When MnFePd6 [P4/mmm] is calculated with PBEsol, the density of electronic states g(E) within roughly 0.2 eV on either side of the Fermi level is 0.722 states/eV per atom, the near-EF spin polarization is -11.09 % and the maximum atom-resolved spin moment is 3.833 Bohr magnetons.

When MoCrO3F2 [P21/m] is calculated with PBE+U, the computed k-mesh bandgap (can be wider than the actual bandgap, values under 0.1 eV given as 0) is 1.40 eV.

We ran PET-OMat-S (machine-learned potential) on TaMnRuAl [F-43m] (-1% biaxial strain in the (001) plane) and found that its atomic volume is 14.1 Å3/atom.

When monoclinic KCuH2O2 [Pm] is calculated with r2SCAN, the computed energy gap is 0.83 eV.

When cubic NaAs [F-43m] is calculated with PBEsol, the computed energy gap is 0.00 eV.

We ran rVV10 on rhombohedral GeIn2S2Te2 [R3m] and found that its D_calc is 5.454 g/cm3, its ⟨dNN⟩ is 2.764 Å, its lattice parameter a is 3.788 Å, its c-axis lattice parameter is 45.68 Å and its average distance from the In site to its first coordination shell is 2.927 Å.

We ran PBEsol on monoclinic InCu7O4 [C2/m] (remark: doubtful: the gap is so narrow that the bands may be inverted) and found that its me* is 0.15 mₑ.

We ran PBEsol on orthorhombic W3MoRu2 [Amm2] and found that its lattice parameter a is 3.868 Å, its cell parameter along the b axis is 3.871 Å, its c-axis lattice parameter is 12.01 Å, its D_calc is 15.69 g/cm3, its ⟨dNN⟩ is 2.691 Å and its min. Ru–1NN distance is 2.691 Å.

When monoclinic Cd4Zn2Se3Te3 [Cm] (-1.2% [010] uniaxial strain) is calculated with Stillinger-Weber (force field), the strain energy Es is 0.776 meV per atom and the axial stress under uniaxial loading (tensile positive) is -0.726 GPa.

Experiment gives Cu (Fm-3m) at ambient pressure a volume of 11.81 Å³/atom (diffraction). We ran PBEsol on fcc Cu (at p = 10 GPa) and found that its atomic volume is 10.8 Å3/atom.

We ran r2SCAN on orthorhombic ZrTa3Si4 [Pmmm] and found that its density of electronic states g(E) within roughly 0.2 eV on either side of the Fermi level is 0.345 states/eV per atom.

Measurements on Ba2BiTaO6 (R-3) find a band gap of 3.2 eV (film, 40 nm, optical absorption). When rhombohedral Ba2BiTaO6 [R-3] (biaxial ε∥ = +2.4%, (10-10) plane) is calculated with HSE06@PBE (remark: doubtful: the cells may differ in a second way, such as a distortion that only some of them made, so their differences needn't come from the stated change), the computed smallest direct gap is 3.523 eV.